PBE, from the optical spectrum predicts that Mg2Al [No. 189] (wavelength: 532, thickness: 10) has a plasma energy of the free electrons of 7.21 eV. PBEsol, from the optical spectrum predicts that Sc2TiIrPt2 [P4mm] (wavelength: 633, thickness: 10) has a plasma energy of the free electrons of 4.42 eV. Experimentally, LuB12 (Fm-3m) has a plasma energy of 4.9 eV (at 20 K, by infrared reflectivity and ellipsometry, on a single crystal). r2SCAN, from the optical spectrum gives LuB12 [Fm-3m] (wavelength: 633, thickness: 10) a plasma energy of the free electrons of 5.45 eV. r2SCAN, from the optical spectrum gives Li2NiGe3 [P63/mmc] (wavelength: 155, thickness: 10) a plasma energy of the free electrons of 4.55 eV. PBEsol, from the optical spectrum predicts that ScTiN2 [No. 166] (wavelength: 555, thickness: 200) has a plasma energy of the free electrons of 5.86 eV. Experimentally, ZrSiS (P4/nmm) has a plasma energy of 2.98 eV (in the basal plane, 300 K, Drude fit to infrared conductivity). r2SCAN+rVV10, from the optical spectrum predicts that ZrSiS [P4/nmm] has a plasma energy of the free electrons of 2.65 eV. r2SCAN+rVV10, from the optical spectrum predicts that SrHg2Cd2 [I4/mmm] has a plasma energy of the free electrons of 6.46 eV. r2SCAN, from the optical spectrum predicts that double perovskite LiBa2OsO6 has a plasma energy of the free electrons of 1.14 eV. r2SCAN+rVV10, from the optical spectrum gives KCu2S2 [No. 62] a plasma energy of the free electrons of 2.40 eV. PBEsol, from the optical spectrum gives BaIn3Sn [No. 107] (wavelength: 250, thickness: 10) a plasma energy of the free electrons of 4.35 eV. r2SCAN, from the optical spectrum predicts that CsCl-type RuSi [No. 221] has a plasma energy of the free electrons of 5.80 eV. r2SCAN+rVV10, from the optical spectrum gives Rb2Cd3SnBi4 [No. 115] a plasma energy of the free electrons of 1.92 eV.